Compound & Space group & Case & Method & Remark & Result & lab value \\
\hline
yttrium scandium gallium nitride (YScGaN₃) & Pmmm & - & GGA-PBE & - & mass per unit volume 5.568 g/cm^3; avg. NN distance rNN 2.248 Å; unit cell dimension a 3.238 Å; unit cell dimension b 4.704 Å; length of lattice vector c 9.617 Å; ⟨dNN⟩ (Ga site, 6-fold coordination) 2.270 Å & - \\
Li₃As (lithium arsenide) & P6₃/mmc & - & vdW-DF2 & - & volume 17.1 Å^3/atom & volume = 16.27 Å³/atom (diffraction) \\
wurtzite gallium phosphide & P6₃mc & [0001] axis strained uniaxially by -1.6% & BLYP+D3 & - & volume 21.2 Å^3/atom & unstrained GaP (F-43m): volume = 20.24 Å³/atom (diffraction) \\
TiNbN2 & P4/mmm & +1.6% uniaxial strain along [001], other dimensions held & GGA-PBEsol & doubtful: the k-mesh, or the interpolation on it, may be too coarse & DOS within ~0.2 eV of EF 0.474 states/eV per atom; average electron speed at the Fermi level 7.502 10⁵ m/s & - \\
cubic CsO4Cl & F-43m & +0.5% uniaxial strain along [110] & PBE+D3(BJ) & doubtful & directionally averaged hole effective mass (harmonic mean) 4.228 m_0 & - \\
MoSeS & P-3m1 & +1.6% biaxial strain in the (0001) plane & GFN1-xTB (tight binding) & doubtful: it relaxed to a cell whose proportions differ from the given one's by over 8% & average electron effective mass 0.79 m_0 & - \\
Fe2Co2PtNi & Amm2 & +2.4% biaxial strain in the (010) plane & revPBE & - & DOS within ~0.2 eV of EF 0.875 states/eV per atom; spin polarisation in the vicinity of the Fermi level -60.73 %; largest local magnetic moment (spin contribution) 2.845 Bohr magnetons & - \\
In4TeS3 & - & sheet, +3% biaxial strain in its plane & GGA-PBE & doubtful & VBM depth below vacuum 5.60 eV & - \\
intermetallic Ti₂Ta₂Co₅Ni & P4mm & [001] axis strained uniaxially by -2% & GGA-PBEsol & - & unit cell dimension a 3.036 Å; length of lattice vector c 13.71 Å; mass per unit volume 10.66 g/cm^3; avg. NN distance rNN 2.522 Å; shortest Ni–neighbor distance in the first coordination shell 2.464 Å; maximum distance from Ni to its first-shell neighbors 2.522 Å & - \\
La₂AgGe₃Si₃ & Amm2 & - & GGA-PBEsol & - & DOS within ~0.2 eV of EF 0.269 states/eV per atom & - \\
TiVN2 & Pmm2 & - & GGA-PBEsol & - & formation enthalpy -1.47 eV per atom & - \\
VNi4Ga & P63mc & - & GGA-PBE & - & largest local magnetic moment (spin contribution) 0.970 Bohr magnetons & - \\
ordered CdS₀.₅Se₀.₅ & P3m1 & -3.6% biaxial strain parallel to (0001), zero out-of-plane strain & PBE0 & - & calculated Eg (direct) 2.168 eV & - \\
delafossite copper aluminum oxide & R3̄m & biaxial ε∥ = -0.8%, (0001) plane & WC & - & average electron effective mass 0.64 m_0 & - \\
vanadium ruthenium nickel silicide (V₂RuNiSi₂) & R3m & - & GGA-PBEsol & - & volume 14.2 Å^3/atom & - \\
Nb2CP & P63/mmc & - & LAK & - & DOS within ~0.2 eV of EF 0.328 states/eV per atom & - \\